Computed values

orthorhombic HfSnO4 in Pnc2 | DFT (PBEsol) | highest zone-centre vibration of the computed cell 745.7 cm⁻¹ | energy of mixing from SnO2 and HfO2 in the Pbcn structure 13.73 meV/atom
monoclinic InSb3STe3Se2 in Cm | evGW@r2SCAN | calculated band gap 0.88 eV
hexagonal NaPbSb in P6_3mc | r2SCAN meta-GGA (remark: without LO-TO splitting) | top optical phonon 151 cm⁻¹
tetragonal Mg2ZnN2 in I4/mmm, ε_biax = -3.6% in the (100) plane | DFT (PBEsol) | calculated band gap 0.00 eV
Pt2Mo-type MoNi2 in Immm | WC | volume 11.9 Å³ per atom
Si3Ge2Sn in I-4m2 | DFT (PBEsol) | lowest optical phonon at the zone centre (negative if imaginary) 60.65 cm⁻¹
tetragonal LuNi2Si2 in I4/mmm, under uniaxial strain of +1% in the [100] direction | PET-OMat-S (machine-learned potential) | energy relative to the unstrained cell 0.826 meV/atom | uniaxial stress, positive in tension 1.839 GPa
rhombohedral Hg3ZnSTe3 in R3m, ε_biax = +1.2% in the (11-20) plane | MVS | calculated band gap 1.13 eV
tetragonal Pt4Se3S in I-42m | HSE06 hybrid DFT | mean electron mass 0.78 electron masses
tetragonal NiIn2 in P4/mmm | AM05 | energy of formation -0.11 eV per atom
B2 rhodium aluminide in Pm-3m, ε_biax = -2% in the (110) plane | HSE06 hybrid DFT | calculated band gap 0.00 eV
tetragonal In4AlAs5 in I-4m2 | r2SCAN meta-GGA | transverse speed of sound in a polycrystal 2.456 km/s | elastic Debye temperature 270.6 K
Hf2VSe4Te2 in P3m1 | rVV10 | volume 26.2 Å³ per atom
orthorhombic CaMg2VO4 in Cmmm | DFT (PBEsol) (remark: not the ground state) | volume 10.5 Å³ per atom
InGa2Al3Sb6 in P3m1, at 4 GPa | r2SCAN meta-GGA (remark: without LO-TO splitting) | top optical phonon 352 cm⁻¹
trigonal Bi4Sb2Se3 in P-3m1 | PET-MAD-S 1.6+D3(BJ) (machine-learned potential) | shear modulus (Hill average) 21.84 GPa | Young's modulus (Hill average) 56.43 GPa | elastic constant C11 88.27 GPa | elastic constant C12 32.62 GPa | elastic constant C13 34.52 GPa | elastic constant C33 47.00 GPa
trigonal InCdGaF6 in P312, ε_biax = +2.4% in the (0001) plane | PET-MAD-S 1.6 (machine-learned potential) | energy relative to the unstrained cell 5.191 meV/atom | mean in-plane stress, positive in tension 2.087 GPa
MnP-type NiSi in Pnma, +1.5% biaxial strain in the (001) plane | DFT (PBEsol) | volume 12.0 Å³ per atom [experiment: unstrained NiSi (Pnma): volume = 12.10 Å³/atom (diffraction)]
tetragonal SmIr2Ge2 in I4/mmm | DFT (PBEsol) | density of states within about 0.2 eV of the Fermi level 1.850 states/eV per atom | spin polarisation near the Fermi level 80.99 % | largest spin moment on one atom 5.568 μB
tetragonal CaPdPtGe2 in I-4m2 | BLYP | density of states within about 0.2 eV of the Fermi level 0.534 states/eV per atom
rhombohedral Nb2Ti3Ir in R-3m | r2SCAN meta-GGA (remark: without LO-TO splitting) | top optical phonon 417 cm⁻¹
Sr2CuRuFe2Si4 in C222 | DFT (PBEsol) (remark: doubtful) | energy of formation -0.46 eV per atom
Cs2Mg3Zr2S8 in P-1 | MACE-MPA-0+D3(BJ) (machine-learned potential) (remark: without LO-TO splitting) | top optical phonon 363 cm⁻¹
Hf3NbC2Si2 in P3m1 | HISS | density of states within about 0.2 eV of the Fermi level 0.377 states/eV per atom
half-Heusler VRuSb in F-43m | DFT (PBEsol) | density 8.533 g/cm³ | mean distance to the nearest neighbour 2.586 Å | lattice constant a 5.973 Å | mean distance from the Ru site to its 8 nearest neighbours 2.586 Å [experiment: a = 6.065 Å (experimental value quoted from Evers et al.)]
orthorhombic Al3PAs2 in Imm2 | DFT (PBEsol) | energy of formation -0.48 eV per atom
orthorhombic In3Al2P4Sb in Imm2 | r2SCAN meta-GGA | volume 25.2 Å³ per atom
trigonal In2Al4P3Sb3 in P3m1, biaxially strained by -3% in the (11-20) plane, cell otherwise fixed | MACE-MPA-0 (machine-learned potential) | lowest optical phonon at the zone centre (negative if imaginary) 19.89 cm⁻¹
tetragonal NdTeSe2O in P4/nmm | N12 | density of states within about 0.2 eV of the Fermi level 0.973 states/eV per atom | spin polarisation near the Fermi level 83.82 % | largest spin moment on one atom 2.983 μB
ZnTe in F-43m | r2SCAN meta-GGA | volume 28.5 Å³ per atom [experiment: volume = 28.22 Å³/atom (diffraction)]
Rb2ZrCl2Br4 in C2/m, -1% uniaxial strain along [010] | DFT (PBEsol) | mean electronic relative permittivity 3.520 | long-wavelength refractive index (mean over directions) 1.876
Zr2Co2Ag in Immm | PET-OMat-S (machine-learned potential) | energy of formation -0.20 eV per atom